DFT results

Calculations on LuCuTe2 (space group P2/m, monoclinic) with DFT-HSE06 yield a calculated direct gap Eg^dir of 1.22 eV. With DFT-r2SCAN, we obtain for KLi3PbO4 (space group I4/m, tetragonal) a calculated direct gap Eg^dir of 1.92 eV. Calculations on GaCrV2O6 (space group P1, triclinic) with r²SCAN+U yield a calculated direct gap Eg^dir of 1.23 eV. With r²SCANh, we obtain for AgZnBS3 (space group C2221, orthorhombic) a calculated direct gap Eg^dir of 3.38 eV, a mass density of 4.50 g/cm^3 and a ΔE vs. competing phases of 42 meV per atom. With DFT-HSE06, we obtain for HgAu2TeS (space group P31) a calculated direct gap Eg^dir of 2.69 eV. With HSEsol, we obtain for K2PdCl4 (space group P4/mmm, tetragonal) a calculated direct gap Eg^dir of 3.22 eV, a mass density of 2.70 g/cm^3 and a ΔE vs. competing phases of -68 meV per atom. In experiments on it, the optical gap is 1.83 eV (single crystal, 8 K, optical absorption) and the density is 2.67 g/cm³ (flotation). Calculations on TlBeF3 (space group Pnma, orthorhombic) with DFT-HSE06 yield a calculated direct gap Eg^dir of 5.69 eV. With DFT-HSE06, we obtain for Tl3(NO3)Br2 (space group Amm2, orthorhombic) a calculated direct gap Eg^dir of 3.17 eV. With DFT-HSE06, we obtain for Cs2YAlF6 (space group Fm-3m, cubic) a calculated direct gap Eg^dir of 4.58 eV. Calculations on Cs3Y2Sb3 (space group Pmmn, orthorhombic) with DFT-HSE06 yield a calculated direct gap Eg^dir of 1.42 eV. Calculations on LiVO2 (space group I41/amd, tetragonal) with r²SCAN+U yield a calculated direct gap Eg^dir of 1.44 eV. With DFT-HSE06, we obtain for Ge3VO7(OH) (space group Pm, monoclinic) a calculated direct gap Eg^dir of 2.85 eV. Calculations on Cs2LiIrCl6 (space group P-3m1, trigonal) with DFT-HSE06 yield a calculated direct gap Eg^dir of 3.59 eV. Calculations on NaSnAs (space group P63mc, hexagonal) with DFT-HSE06 yield a calculated direct gap Eg^dir of 0.85 eV. Experiment gives it a smallest direct gap of 0.76 eV (powder, diffuse reflectance). With r²SCAN+rVV10, we obtain for VCl2 (space group Pmmn, orthorhombic) a calculated direct gap Eg^dir of 2.15 eV. Calculations on CsTl2F3 (space group P-3m1, trigonal) with DFT-HSE06 yield a calculated direct gap Eg^dir of 4.22 eV and a mass density of 6.81 g/cm^3.